{"formula": "Cs2SnGeCl6", "sg": "Pm, No. 6", "xc": "AM05", "remark": "doubtful", "hole mass (harmonic mean over directions) [m_e]": 1.341}
{"formula": "Ga2CS", "sg": "R3m", "xc": "PBEsol", "hole mass (harmonic mean over directions) [m_e]": 0.278, "shear modulus (Hill average) [GPa]": 54.06, "Young's modulus (Hill average) [GPa]": 136.8, "elastic constant C11 [GPa]": 218.9, "elastic constant C12 [GPa]": 69.74}
{"formula": "BiSbI6", "case": "free-standing 2D crystal, +1.6% biaxial strain in its plane", "xc": "WC", "electron affinity [eV]": 3.97}
{"formula": "VPt2Si3", "sg": "Pmc21", "case": "-2.4% biaxial strain in the (001) plane", "xc": "TPSS", "density of states within about 0.4 eV of the Fermi level [states/eV per atom]": 0.327}
{"formula": "LaCu2", "sg": "P6/mmm, No. 191", "xc": "PBE", "volume [Å³ per atom]": 20.5, "expt.": "volume 20.76 Å³/atom (diffraction)"}
{"formula": "Al2SeS", "sg": "P-6m2, No. 187", "xc": "PET-OMAD-S+D3(BJ) (machine-learned potential)", "lowest optical phonon at the zone centre (negative if imaginary) [cm⁻¹]": -89.18}
{"formula": "Ruddlesden-Popper Sr3Fe2O6", "xc": "PBE+U", "largest spin moment on one atom [μB]": 4.130}
{"formula": "Ba2TiRuO6", "sg": "P4/mmm, No. 123", "case": "-2% biaxial strain in the (001) plane", "xc": "r2SCAN", "net moment [μB per atom]": 0.20}
{"formula": "TaRuS4", "sg": "P21/c, No. 14", "xc": "PBE", "volume [Å³ per atom]": 17.0}
{"formula": "Au2O2Se", "sg": "I4/mmm, No. 139", "xc": "PBE", "remark": "doubtful", "density of states within about 0.2 eV of the Fermi level [states/eV per atom]": 0.818}
{"formula": "ScTaO4", "sg": "Cmc21", "xc": "SCAN", "remark": "doubtful", "hole mass (harmonic mean over directions) [m_e]": 1.956}
{"formula": "MgSc2C2", "sg": "P-6m2", "case": "-1% biaxial strain in the (0001) plane", "xc": "PBE", "lattice constant a [Å]": 3.609, "lattice constant c [Å]": 6.856, "density [g/cm³]": 2.968, "mean distance to the nearest neighbour [Å]": 2.191, "shortest distance from Sc to its first shell of neighbours [Å]": 2.178, "longest distance from Sc to its first shell of neighbours [Å]": 2.500}
{"formula": "alpha-NaAlO2", "sg": "R-3m", "case": "-2.4% biaxial strain in the (0001) plane", "xc": "PBE", "lowest optical phonon at the zone centre (negative if imaginary) [cm⁻¹]": 198.6, "mean electronic relative permittivity": 2.926, "long-wavelength refractive index (mean over directions)": 1.710, "birefringence (extraordinary less ordinary index)": -0.047, "expt.": "unstrained NaAlO2 (Pna21): refractive index 1.566 (at 589 nm)"}
{"formula": "GeSb2Se2Te2", "sg": "I-4m2", "xc": "PET-MAD-S 1.6 (machine-learned potential)", "remark": "without LO-TO splitting", "top optical phonon [cm⁻¹]": 135}
{"formula": "HfZrCN", "sg": "P2/m, No. 10", "case": "started as P2/m (form 2)", "xc": "PBEsol", "energy of formation [eV per atom]": -1.53}
{"formula": "antifluorite K2Se", "xc": "PBEsol+SOC", "computed band gap [eV]": 2.01}
{"formula": "AuAl", "sg": "Cmmm, No. 65", "xc": "rSCAN", "remark": "doubtful: it includes the strain energy of another functional's geometry", "energy of formation [eV per atom]": -0.27, "expt.": "AuAl (β): formation enthalpy -77.4 kJ/mol"}
{"formula": "Hg3ZnTe4", "sg": "P-4m2, No. 115", "case": "+2.4% biaxial strain in the (001) plane, other dimensions held", "xc": "Stillinger-Weber (force field)", "remark": "without LO-TO splitting", "top optical phonon [cm⁻¹]": 246}
{"formula": "CrNbN2", "sg": "P4/mmm, No. 123", "case": "spins ferromagnetic", "xc": "PBEsol", "volume [Å³ per atom]": 9.7}
{"formula": "CrMoO6", "sg": "P4mm", "xc": "PBE", "remark": "doubtful: it relaxed to a cell whose proportions differ from the given one's by over 8%", "computed band gap [eV]": 0.04}
{"formula": "MnRuCo2Ge2", "sg": "P-3m1, No. 164", "xc": "PBEsol", "density of states within about 0.2 eV of the Fermi level [states/eV per atom]": 0.448, "spin polarisation near the Fermi level [%]": 71.08, "largest spin moment on one atom [μB]": 3.100}
{"formula": "CSi2", "sg": "Cm", "xc": "PET-MAD-S 1.6 (machine-learned potential)", "volume [Å³ per atom]": 12.9}
{"formula": "B1 KCl", "case": "-1.2% biaxial strain in the (001) plane", "xc": "PBE+D3(BJ)", "volume [Å³ per atom]": 30.3, "expt.": "unstrained KCl (Fm-3m): volume 30.94 Å³/atom (diffraction)"}
{"formula": "SnSi3O8", "sg": "Immm, No. 71", "xc": "r2SCAN", "mean electronic relative permittivity": 3.479, "long-wavelength refractive index (mean over directions)": 1.865}
{"formula": "HfNbCN", "sg": "P3m1, No. 156", "case": "on the lattice of VNbCN", "xc": "PBE", "computed band gap [eV]": 0.00}
{"formula": "Cu2S", "sg": "P43212, No. 96", "case": "-1% uniaxial strain along [110]", "xc": "PBE0", "computed band gap [eV]": 2.42, "expt.": "unstrained Cu2S (chalcocite, P21/c): band gap 1.2 eV (direct)"}
{"formula": "Pb3Zr2TiO9", "sg": "Amm2, No. 38", "case": "-3% biaxial strain in the (100) plane", "xc": "r2SCAN", "remark": "doubtful", "mean electron mass [electron masses]": 1.56}
{"formula": "anatase-type SnO2", "sg": "I41/amd", "case": "on the lattice of ZrO2", "xc": "LDA", "lowest optical phonon at the zone centre (negative if imaginary) [cm⁻¹]": 144.5}
{"formula": "WS2", "case": "free-standing 2D crystal", "xc": "LDA", "ionization potential [eV]": 5.95}
{"formula": "α-Zn3P2", "case": "-2% biaxial strain in the (100) plane", "xc": "mBJ", "computed band gap [eV]": 1.14, "expt.": "unstrained Zn3P2 (tetragonal, P42/nmc): band gap 1.5 eV (direct)"}
{"formula": "HgZnTe2", "sg": "P-4m2, No. 115", "case": "-0.75% uniaxial strain along [110]", "xc": "PET-OMat-S+D3(BJ) (machine-learned potential)", "lowest optical phonon at the zone centre (negative if imaginary) [cm⁻¹]": 27.41}
{"formula": "HfZrTi2O8", "sg": "P2", "case": "+1.5% uniaxial strain along [010]", "xc": "r2SCAN", "hole mass (harmonic mean over directions) [m_e]": 1.623}